Crystal	Space group	System	Method	Remark	Theoretical VBM–CBM gap [eV]	measured
rock-salt NaBr	Fm-3m	-	DFT-PBEsol	-	4.07	band gap 7.1 eV
heptachromium tricarbide (Cr7C3)	Pnma, #62	-	DFT-r2SCAN	-	0.00	Cr7C3 (phase not stated): band gap 0 eV (metallic, no gap)
rock-salt lanthanum phosphide	-	r2SCAN+rVV10 optimized structure	HSE06 with spin-orbit coupling	-	0.07	-
Zn2P2S6	C2/m	-	HSE06+D3	-	3.30	band gap 3.5 eV
paraelectric SbSI	Pnma	on the r2SCAN+rVV10 structure	G0W0@r2SCAN	-	2.48	band gap 1.89 eV (paraelectric orthorhombic Pnma, single crystal, 300 K, optical absorption spectroscopy)
γ-tungsten trioxide	-	-	optB86b-vdW	-	1.81	band gap 2.8 eV (n-type)
aluminum nitride (AlN)	F-43m, #216	-	PBE0	-	5.29	band gap 5.34 eV (zinc blende, indirect)
stannite-type copper zinc germanium selenide	-	using the HSE06-relaxed structure	DD-RSH-CAM with spin-orbit coupling	-	1.13	Cu2ZnGeSe4 (I-4): band gap 1.38 eV (powder, diffuse reflectance)
double perovskite Cs2NaFeCl6	Fm-3m	on the r2SCAN+U+rVV10 structure	DFT-HSE06	-	3.11	optical gap 2.1 eV (roughly, at room temperature, by optical absorption and photoluminescence, on a single crystal)
Ba2ZnWO6	Fm-3m	on the r2SCAN structure	B3LYP	-	4.86	-
cubic silver phosphate	-	r2SCAN-optimized structure	an optimally tuned hybrid with spin-orbit coupling	-	3.23	-
La4Cu6MnS10	P-1	-	HSE06+D3	D3 may have made this false	2.49	-
defect chalcopyrite zinc indium telluride	-	r2SCAN+rVV10 optimized structure	LC-ωPBE	-	5.98	band gap 1.4 eV (roughly, a direct gap, at an unstated temperature, by optical absorption)
chalcopyrite silver gallium selenide	-	-	HSE06+D3	-	1.52	band gap 1.7 eV (optical absorption edge)
chalcopyrite zinc tin arsenide	-	r2SCAN+rVV10 optimized structure	G0W0@r2SCAN	-	0.68	band gap 0.7 eV
sodium trihydrogen selenite (NaH3Se2O6)	P21/c, #14	-	DFT-HSE06	-	5.99	optical gap 4.95 eV (α, single crystal, 293 K, optical absorption edge)